Calculated properties

compound, space group, case, theory, remark, result, experiment
ordered Na₃GaAs₁.₅P₀.₅, "Cm, no. 8", -, DFT (r2SCAN), -, ρ 3.088 g/cc; avg. NN distance r_NN 2.685 Å; a 14.97 Å; b 6.289 Å; c-axis lattice parameter 6.840 Å; β (conventional cell) 117.1 °, -
MgYPd₂, "Fm3̄m, no. 225", -, DFT-PBEsol, without LO-TO splitting, top zone-centre optical mode 237 cm-1, -
In₄NSb₃, "Pmm2, no. 25", -, r2SCAN+D3(BJ)-ATM, -, computed E_g 0.00 eV, -
wurtzite MgSe, P63mc, +1.5% uniaxial strain along [11-20], SevenNet-0+D3(BJ) (machine-learned potential), -, "E_strain 0.787 meV per atom; uniaxial stress (+ tensile, − compressive) 0.661 GPa", -
ordered BaPdSi₀.₅Ge₂.₅, "Amm2, no. 38", -, PET-OMat-S (machine-learned potential), -, VRH shear modulus G 32.52 GPa; aggregate Young's modulus Y (VRH) 83.81 GPa; maximum zone-centre vibrational frequency of the computational cell 254.4 cm-1; ΔH_mix relative to BaPdSi₃ (I4mm) and BaPdGe₃ (I4mm) 5.834 meV per atom; VRH Poisson's ratio 0.289; v_L (polycrystal) 4.062 km/s, -
fct CoPt, -, -, MACE-MPA-0 (machine-learned potential), -, mean atomic volume 13.5 Å³/atom, volume = 13.34 Å³/atom (diffraction)
ordered Mg₀.₅Zn₀.₅GeAs₂, "I4̄, no. 82", lattice parameters set to MgZnSi₂As₄ values, DFT (LDA), -, computed E_g 0.51 eV, -
ordered BaSe₀.₇₅Te₀.₂₅, "I4/mmm, no. 139", "uniaxial [110] strain of +1%, laterally clamped", WC, -, computed E_g (direct) 1.641 eV, -
Sc₂ZrGaC, "P4/mmm, no. 123", -, DFT (r2SCAN), without LO-TO splitting, top zone-centre optical mode 584 cm-1, -
V₂CAs₂, "C2/m, no. 12", -, LDA (VWN), -, mean density of states in a window of roughly ±0.4 eV centred on E_F 0.656 states/eV per atom, -
Cd4S3Te, P-4m2, -, Stillinger-Weber (force field), without LO-TO splitting, top zone-centre optical mode 377 cm-1, -
AgSbS, "C2/m, no. 12", -, DFT (LDA), doubtful: it relaxed to a cell whose proportions differ from the given one's by over 8%, softest optical mode frequency at q = 0 (negative if unstable) 26.55 cm-1, -